Measurements on Hf2SnC (P63/mmc) find a Young's modulus of 237 GPa. Calculations on Hf2SnC MAX phase (space group P6_3/mmc) with r2SCAN meta-GGA yield a modulus of elasticity in shear (isotropic) of 93.5 GPa, a Young's modulus (isotropic average) of 232 GPa, an isotropic Poisson's ratio of 0.238, a C11 of 259 GPa, a C12 of 66.2 GPa and a C13 of 104 GPa.

Experimentally, CuBr (F-43m) has a band gap of 3.0 eV. Calculations on γ-CuBr with revPBE+D3 yield a calculated direct band gap of 0.64 eV.